First-principles data

compound & symmetry & system & functional & volume per atom [Å³/atom] & experimental value \\
\hline
SnGeTe & P4/nmm, No. 129 & - & MACE-MPA-0 (machine-learned potential) & 28.6 & - \\
Ba2Te2SeS & P1 & +2.4% biaxial strain in the (001) plane & MS0 & 38.1 & - \\
InK3I4 & I4/mmm, No. 139 & - & DFT-LDA & 39.4 & - \\
Al2SrS4 & I422, No. 97 & - & DFT-LDA & 21.9 & - \\
Cr3N & P-6m2, No. 187 & - & PET-OMat-S (machine-learned potential) & 10.1 & - \\
MoTi2Si & P4_2/mmc, No. 131 & - & DFT (PBEsol) & 14.6 & - \\
AlOsMoLi & F-43m, No. 216 & (001) plane strained biaxially by -1.2% & r²SCAN+SOC & 13.6 & - \\
YNaO2 & P6_3/mmc, No. 194 & - & SevenNet-0 (machine-learned potential) & 14.5 & YNaO2 (C2/c): volume 13.62 Å³/atom (diffraction) \\
Cd2SeS & P-4m2, No. 115 & superlattice, 4/4 stacking & r²SCAN+D3(BJ)-ATM & 26.7 & - \\
Al3CuAg2W2 & P4mm, No. 99 & - & PET-MAD-S 1.6 (machine-learned potential) & 15.1 & - \\
Ga2Cd2Sr & I4/mmm, No. 139 & - & DFT-LDA & 21.8 & - \\
wurtzite ZnTe & - & (10-10) plane strained biaxially by +1.2% & vdW-DF3-opt1 & 28.6 & unstrained ZnTe (P63mc): volume 27.59 Å³/atom (diffraction) \\